Computed values

L21 HfMnRh2 | DFT-r2SCAN | formation energy -0.83 eV/atom
Cu1 Ga1 Te4 Zn2 (I-42m, no. 121) | DFT-r2SCAN | formation energy -0.45 eV/atom
B3 Na1 O5 (Cc, no. 9), spin polarisation off | DFT-PBE | formation energy -2.36 eV/atom [experiment: Na2B6O10 (phase not stated): formation enthalpy = -1101.4 kcal/mol (298 K)]
MgHf2O5 (Imm2) | DFT-HSE06 | formation energy -3.31 eV/atom
B2 Na1 O4 Rb1 (P21/m, no. 11) | r2SCAN+rVV10 | formation energy -2.42 eV/atom
Co1 O7 P2 (P21, no. 4) | r2SCAN+U | formation energy -1.88 eV/atom
Au1 Ni1 O2 (P63/mmc, no. 194) | r2SCAN+rVV10 | formation energy -0.82 eV/atom
Na1 Sb1 Sn1 (R-3m, no. 166) | DFT-r2SCAN | formation energy -0.33 eV/atom
ZnBeS2 (P3m1) | vdW-DF3-opt2 | formation energy -0.96 eV/atom
Mn1 Sn1 Te4 Tl2 (I-42m, no. 121) | DFT-r2SCAN | formation energy -0.40 eV/atom
RbLiFe2O4 (Pma2) | DFT-r2SCAN | formation energy -1.82 eV/atom
CaHf(PO4)2 (C2/m) | DFT-HSE06 | formation energy -2.95 eV/atom
LiVOF3 (P21) | r2SCAN+U | formation energy -2.98 eV/atom
CsFeCl4 (C2/m) | r2SCAN+U+rVV10 | formation energy -1.48 eV/atom
Ca1 Mg2 N2 (P-3m1, no. 164) | DFT-r2SCAN | formation energy -0.98 eV/atom
Fe1 Li1 O4 Ti1 (P212121, no. 19) | r2SCAN+U | formation energy -2.53 eV/atom
Ag2 Se1 (R32, no. 155) | DFT-PBE | formation energy 0.01 eV/atom [experiment: Ag2 Se1 (P212121): formation enthalpy = -43 kJ/mol (298 K, thermochemical tables)]
C3 Ni2 Ta5 (I4/mmm, no. 139) | DFT-r2SCAN | formation energy -0.50 eV/atom
Fe2MnSn (Cmcm) | DFT-PBE | formation energy 0.08 eV/atom
Co1 K1 O2 (P21/c, no. 14) | r2SCAN+U | formation energy -1.39 eV/atom
F2 Mg1 (P42/mmc, no. 131) | DFT-PBE | formation energy -3.31 eV/atom [experiment: F2 Mg1 (rutile, P42/mnm): formation enthalpy = -1124 kJ/mol]
Rb2Fe5O9 (P-3m1) | r2SCAN+U | formation energy -1.67 eV/atom
Bi2 La1 Rb3 (Ibam, no. 72) | r2SCAN+rVV10 | formation energy -0.68 eV/atom
C18 Cl30 Cs10 Pt5 (P-3m1, no. 164), spin polarisation off | r2SCAN+rVV10 | formation energy -1.12 eV/atom
Ag3 F13 Rb3 (P1, no. 1) | DFT-r2SCAN | formation energy -1.79 eV/atom
Cs1 F6 K1 V2 (P63/mmc, no. 194) | r2SCAN+U | formation energy -3.03 eV/atom
Cs1 Hg1 Li1 Se2 (I-4m2, no. 119) | DFT-r2SCAN | formation energy -1.06 eV/atom
Li13Co6RuO20 (P2) | r2SCAN+U | formation energy -1.71 eV/atom
MgMn2F6 (C2/m) | DFT-r2SCAN | formation energy -3.20 eV/atom
As1 Mn2 (P4/nmm, no. 129) | r2SCAN+rVV10 | formation energy -0.38 eV/atom
Br1 Ca2 Cl3 (C2, no. 5) | r2SCAN+rVV10 | formation energy -2.65 eV/atom
O8 S2 Th1 (I4/m, no. 87) | r2SCAN+rVV10 | formation energy -2.27 eV/atom [experiment: O8 S2 Th1 (phase not stated): formation enthalpy = -602 kcal/mol (298 K)]